Calculated properties

We ran DFT-PBEsol on Zr2W2C3 (Imm2) (on the lattice of Ti2W2C3) and found that its λep is 0.495 and its electron mean free path at 300 K is 4.849 nm.

We ran DFT (r2SCAN) on Al3AgAs2Te2 (P-4m2) ((100) plane strained biaxially by +1.6%, remaining dimensions unchanged) (remark: doubtful) and found that its one-third of the trace of the high-frequency dielectric tensor is 8.066 and its direction-averaged n(0) is 2.840.

When In4P2AsSb (P3m1) ((0001) plane strained biaxially by -3%, remaining dimensions unchanged) is calculated with DFT (r2SCAN) (remark: without LO-TO splitting), the highest-frequency Γ mode without LO–TO splitting is 339 1/cm.

We ran DFT (r2SCAN) on Zn4Mg2Se3Te3 (P3m1) (using the Cd2Zn4Se3Te3 cell parameters) and found that its average nearest-neighbor distance is 2.577 Å and its ⟨d⟩ from the Mg site to its 4 NNs is 2.675 Å.

We ran DFT (r2SCAN) on barium calcium tungstate (C2/m) (under uniaxial strain of -1% in the [001] direction) and found that its V/N is 14.8 Å³/atom. In the lab, unstrained Ba2CaWO6 (I4/m) shows a volume of 14.76 Å³/atom (diffraction).

When AlGa6YN8 (P-42m) is calculated with DFT-PBEsol, the compression modulus is 175 GPa.

When SnAgSb (F-43m) (under uniaxial strain of +2.25% in the [001] direction) is calculated with DFT-PBEsol, the strain-induced change in total energy is 1.554 meV/atom and the stress along the uniaxial loading direction (positive for tension) is 1.109 GPa.

When Os2TiSi (Fm-3m) is calculated with DFT (r2SCAN), the minimum optical phonon frequency ω_min at the Γ point (imaginary modes negative) is 204.7 1/cm.

We ran PET-MAD-S 1.6 (machine-learned potential) on AlGa4N2Sb3 (R3m) and found that its ΔHf is 0.09 eV/atom.

When Bi2Sc6PS3 (C2/m) is calculated with OFR2, the V/N is 20.4 Å³/atom.

When Hf2C (P-31m) is calculated with hybrid DFT (HSE06), the V/N is 16.2 Å³/atom.

We ran optB86b-vdW on In3Ti4 (P6/mmm) and found that its ΔHf is -0.02 eV/atom.